First-principles data

Within r2SCAN, Au8OF6 (R-3) is found to have a DOS within ~0.4 eV of EF of 0.371 states/eV per atom.
LaY2Rh3C6 (C2) was studied in HSE12+SOC, where its DOS within ~0.4 eV of EF equals 0.076 states/eV per atom and its energy relative to the composition-weighted average of YRhC2 and LaRhC2 in their Amm2 forms equals 15.60 meV atom⁻¹.
Within PBEsol, NbV5In2 (I4/mmm) is found to have a DOS within ~0.4 eV of EF of 0.803 states/eV per atom, a highest Γ-point phonon frequency of the simulation cell of 294.7 cm-1 and an energy relative to the composition-weighted average of Nb3In and V3In in their P4/mmm forms of 24.93 meV atom⁻¹.
Nb2VC3 (P4/mmm) was studied in HSE06, where its DOS within ~0.4 eV of EF equals 0.370 states/eV per atom.
ZrTiW4Mo6 (C2/m) was studied in HSE06, where its DOS within ~0.4 eV of EF equals 0.503 states/eV per atom.
Within HSE12s, VZr2Se5S (Cm) (remark: doubtful: the run may have ended in a false, metastable or unconverged electronic or spin state) is found to have a DOS within ~0.4 eV of EF of 0.308 states/eV per atom, a near-EF spin polarization of 31.50 % and a highest spin magnetic moment among all atomic sites of 1.835 Bohr magnetons.
Within r2SCAN, Y4AlGaSi4 (C2/m) is found to have a DOS within ~0.4 eV of EF of 0.439 states/eV per atom, a highest Γ-point phonon frequency of the simulation cell of 377.4 cm-1 and an energy relative to the composition-weighted average of Y2AlSi2 and Y2GaSi2 in their Immm forms of 1.492 meV atom⁻¹.
Within MS2, ScCoFeGe2 (F222) (remark: doubtful: a missing or small moment may come from starting with too little spin, or none) is found to have a DOS within ~0.4 eV of EF of 0.591 states/eV per atom.
rock-salt yttrium monosulphide (Fm-3m) was studied in PBEsol, where its DOS within ~0.4 eV of EF equals 0.419 states/eV per atom, its Voigt–Reuss–Hill shear modulus equals 47.32 GPa, its Young's modulus (Voigt–Reuss–Hill average) equals 123.3 GPa, its elastic stiffness coefficient c11 equals 265.0 GPa, its elastic stiffness coefficient c12 equals 23.95 GPa and its elastic stiffness coefficient c44 equals 22.29 GPa. Experimentally, it has a shear modulus of 48.88 GPa (NaCl type, polycrystal), a Young's modulus of 125.5 GPa (single crystal, isotropic average of ultrasonic single-crystal elastic constants), a C11 of 250 GPa, a C12 of 20 GPa and a C44 of 30 GPa.
CaLa2SnC (P4/mmm) was studied in vdW-DF, where its DOS within ~0.4 eV of EF equals 0.325 states/eV per atom.
Within SCAN+rVV10, Ge4P5N3 (R3) is found to have a DOS within ~0.4 eV of EF of 0.177 states/eV per atom.
Rh2Ni4AlGe5 (I4/mmm) was studied in r2SCAN+rVV10, where its DOS within ~0.4 eV of EF equals 0.513 states/eV per atom.
Within PBEsol+SOC, Mn3AgN (P-4m2) is found to have a DOS within ~0.4 eV of EF of 0.835 states/eV per atom, a highest spin magnetic moment among all atomic sites of 2.875 Bohr magnetons and a maximum absolute site-resolved orbital moment m_orb of 0.014 Bohr magnetons. When Mn3AgN (Pm-3m) is measured, the ordered moment is 3.1 μB (powder, for Mn, 4.2 K, neutron diffraction).
CaZnCdGaAl (C2) was studied in BEEF-vdW, where its DOS within ~0.4 eV of EF equals 0.339 states/eV per atom and its energy relative to the composition-weighted average of CaZn2GaAl and CaCd2GaAl in their Imm2 forms equals 15.47 meV atom⁻¹.
MnVCo6Ga4 (C2/m) was studied in mBEEF (remark: doubtful), where its DOS within ~0.4 eV of EF equals 0.472 states/eV per atom, its near-EF spin polarization equals 6.17 % and its highest spin magnetic moment among all atomic sites equals 3.403 Bohr magnetons.
FeCo3Al2 (P4/mmm) was studied in r2SCAN+rVV10, where its DOS within ~0.4 eV of EF equals 0.277 states/eV per atom, its near-EF spin polarization equals 17.89 % and its highest spin magnetic moment among all atomic sites equals 3.040 Bohr magnetons.